crystal, space group, case, theory, remark, result, measured
Y-Co-Ga compound Y5Co5Ga, "Cmcm, #63", -, r2SCAN, -, maximum on-site magnetic moment 1.45 μB; net magnetization 0.00 T; magnitude of the spin polarisation P at the Fermi energy 0.00 %; E(lowest non-FM order) − E(FM) -7 meV per magnetic atom, -
copper zinc aluminum selenide CuZn2AlSe4, "I-4, #82", (103) surface, r2SCAN, -, surface energy per unit area 0.55 J/m², -
barium gallium fluoride BaGaF5, "P212121, #19", -, r2SCAN, -, formation energy -3.53 eV per atom, -
Ca3Pd2Zn2As4, P-3m1, (0001) surface, RPBE, -, H adsorption energy (RPBE) 0.35 eV, -
rhombohedral BiFeO3, R3c, -, r²SCAN+rVV10, -, Wulff shape flatness 1, -
scheelite-type strontium molybdate, "I41/a, #88", -, r2SCAN, -, net spin moment 0.00 Bohr magnetons per atom, -
copper beryllium gallium sulfide CuBe2GaS4, "I-42m, #121", -, PBE0, -, net spin moment 0.00 Bohr magnetons per atom, -
CaPdIn5, P4/mmm, (112) surface, r2SCAN, -, workfunction 3.91 eV, -
Sm-Tl compound Sm5Tl4, "P63/mcm, #193", -, r2SCAN, -, V/N 29.3 Å³/atom, -
scandium aluminate perovskite, -, neutral vacant O site (Va_{O}), r2SCAN, -, vacancy-induced change in total magnetic moment 0.00 μB, -
Sr2Bi2S5, Pnma, -, r2SCAN, -, V/N 26.9 Å³/atom, -
InSbS4, "I-4, #82", -, r²SCAN+rVV10, -, net spin moment 0.00 Bohr magnetons per atom, -
Mg-Cu-Ga compound MgCu2Ga3, "Immm, #71", (013) surface, r2SCAN, -, surface energy per unit area 0.97 J/m², -
CoAu2O5, C2, -, r2SCAN, -, E_hull (compound itself excluded from the hull) 199 meV per atom, -
chalcopyrite LGSe(211) slab, -, -, r²SCAN+rVV10, -, surface energy per unit area 0.66 J/m², -
Bi3AsTe6, "R3m, #160", -, r2SCAN, -, bulk elastic modulus 21 GPa, -
Sc-Ni compound Sc2Ni3, "Cmce, #64", -, r2SCAN, -, formation energy -0.43 eV per atom, -
Zr31GeN32, "Pm-3m, #221", -, r2SCAN, -, bulk elastic modulus 255 GPa, -
Pu-Co compound Pu3Co, "Cmcm, #63", -, r2SCAN, -, calculated band gap 0.00 eV, -
TmBiTe3, R3m, -, HSE06+D3, -, density 8.02 g/cc; E_hull (compound itself excluded from the hull) 21 meV per atom, -
defect chalcopyrite HgAl2Te4, -, -, r²SCAN+rVV10, -, calculated band gap 1.52 eV, -
iron gallium nitride Fe6Ga2N, "P4/mmm, #123", (001) surface, r2SCAN, "on the FeGa side of (001), next to Fe", "E_ads(dissociated H2, adjacent fragments, r2SCAN) 0.59 eV", -
Fe-Co-Al compound FeCoAl2, "P4/mmm, #123", (112) surface, r2SCAN, -, surface energy per unit area 2.29 J/m², -
lithium copper titanium telluride LiCu3TiTe4, "P-43m, #215", -, HSE06, -, calculated band gap 1.74 eV, "band gap 1.34 eV (powder, diffuse reflectance)"